[PBE+D3] zinc-blende lithium bromide: volume = 24.3 Å³ per atom [lab value: LiBr (Fm-3m): volume 20.81 Å³/atom (diffraction)]
[PET-OMat-S (machine-learned potential)] In3Ga2Al2As7 (space group R3m, rhombohedral), -1% biaxial strain in the (0001) plane: volume = 25.8 Å³ per atom
[PBE+D3(BJ)] TiPtTe4 (space group P2/m, monoclinic), at 4 GPa: volume = 23.8 Å³ per atom
[MACE-MPA-0+D3(BJ) (machine-learned potential)] Na2MgSn (space group P63/mmc), -1% uniaxial strain along [0001]: volume = 25.8 Å³ per atom [lab value: unstrained Na2MgSn (P63/mmc): volume 27.85 Å³/atom (293 K, diffraction)]
[DFT (PBEsol)] Li2SnWO6 (space group P4/m, tetragonal): volume = 11.2 Å³ per atom
[DFT (PBEsol)] ordered Hf0.75Ti0.25N (space group R-3m, rhombohedral): volume = 11.0 Å³ per atom
[DFT (PBE)] ordered In0.5Ga0.5P (space group P-4m2, tetragonal): volume = 23.6 Å³ per atom
[MACE-MPA-0+D3(BJ) (machine-learned potential)] platinum disulfide (PtS2) (space group P-3m1, trigonal), +1% biaxial strain in the (0001) plane: volume = 18.3 Å³ per atom [lab value: unstrained PtS2 (P-3m1): volume 18.26 Å³/atom (diffraction)]
[DFT (PBE)] Sn2GeSi (space group P3m1), +3% uniaxial strain along [0001]: volume = 29.2 Å³ per atom
[DFT (PBE)] Ge3Si3N8 (space group R3), +1.5% uniaxial strain along [0001]: volume = 10.7 Å³ per atom
[PET-MAD-S 1.6+D3(BJ) (machine-learned potential)] Mo4S3Se3Te2 (space group Pm, monoclinic), -2% biaxial strain in the (001) plane: volume = 20.1 Å³ per atom
[PET-OMAD-S (machine-learned potential)] TiPtPd2Si4 (space group Pm, monoclinic), -2% uniaxial strain along [010]: volume = 14.8 Å³ per atom
[PET-OMAD-S (machine-learned potential)] lead(II) iodide (PbI2) (space group P4_2/mnm, tetragonal): volume = 44.8 Å³ per atom [lab value: PbI2 (R-3m): volume 41.84 Å³/atom (diffraction)]
[MACE-MPA-0 (machine-learned potential)] HfZr2VS8 (space group P-4m2, tetragonal): volume = 19.7 Å³ per atom
[DFT-LDA] ordered Ge0.125Si0.875 (space group Pm, monoclinic): volume = 19.8 Å³ per atom
[PET-MAD-S 1.6 (machine-learned potential)] HfTiN (space group Cmmm), -1% biaxial strain in the (100) plane: volume = 13.6 Å³ per atom
[r2SCAN meta-GGA] rock-salt rubidium iodide (space group Fm-3m, cubic): volume = 50.7 Å³ per atom [lab value: volume 49.47 Å³/atom (diffraction)]
[DFT (PBEsol)] GeSi2O6 (space group C222), at 12 GPa: volume = 13.2 Å³ per atom
[DFT-LDA] Zn2SSe (space group P3m1), -1.2% biaxial strain in the (0001) plane: volume = 19.9 Å³ per atom
[PET-MAD-S 1.6 (machine-learned potential)] TaTiW2 (space group Pmmm, orthorhombic): volume = 16.5 Å³ per atom
[r2SCAN meta-GGA] ordered Zn0.2Hg0.8S (space group I-4m2, tetragonal): volume = 24.6 Å³ per atom
[r²SCAN+D3(BJ)] rock-salt SrO (space group Fm-3m): volume = 17.1 Å³ per atom [lab value: volume 17.19 Å³/atom (298 K, diffraction)]
[DFT (PBEsol)] Pd3PtAl3Ge (space group R3, rhombohedral), +1.6% biaxial strain in the (0001) plane: volume = 14.7 Å³ per atom
[PBE+U] SrCaHf2O6 (space group P4/mmm, tetragonal): volume = 14.0 Å³ per atom